| Crystal | Space group | Theory | Mean atomic volume [Å3/atom] | measured |
|---|---|---|---|---|
| BiCsSiS4 | P2_1/c | r2SCAN+rVV10 | 28 | volume = 27.98 Å³/atom (153 K, diffraction) |
| MgNi2Zn | Fm-3m | r²SCAN | 12 | - |
| NpTl2LiCl6 | P2_1/c | r2SCAN+U | 28 | - |
| Mn8LaP5 | Pmmn | r²SCAN | 14 | - |
| SnV3C2 | P6_3/mmc | r²SCAN | 12 | - |
| Hg2Th | P6_3/mmc | r²SCAN | 26 | volume = 24.96 Å³/atom (diffraction) |
| C20H16N4O4 | P-1 | r2SCAN+rVV10 | 9 | volume = 9.26 Å³/atom (100 K, diffraction) |
| NiCsP3O9 | R3 | r2SCAN+U | 16 | - |
| Sn2AuGeTe4 | P2/m | r2SCAN+rVV10 | 28 | - |
| Ga2Au2ZrSc | P-6m2 | r²SCAN | 18 | - |
| Cr2Y2C3 | C2/m | r²SCAN | 14 | - |
| GaZn2SrGe | I4mm | r²SCAN | 20 | - |
| Rh4KS8 | C2/m | r²SCAN | 18 | - |
| Rh3SiB | P2_1/m | r²SCAN | 12 | - |
| BiAsO3 | P2_1/c | r²SCAN | 16 | - |
| ZnBa4Si3 | Pmm2 | r²SCAN | 33 | - |
| BaGeS3 | P21/c | r2SCAN+rVV10 | 26 | - |
| CsRbPbSe2 | C2/m | r2SCAN+rVV10 | 45 | - |
| SnZnCa | P6_3mc | r²SCAN | 24 | volume = 23.86 Å³/atom (diffraction) |
| PtPd8CaSr2 | R-3m | r²SCAN | 19 | - |
| MgCa4S5 | Immm | r²SCAN | 22 | - |
| SnCuHf | P6_3mc | r²SCAN | 18 | - |
| ZnPd2Sc | Fm-3m | r²SCAN | 16 | - |
| Ru2TiAl | P4/mmm | r²SCAN | 14 | - |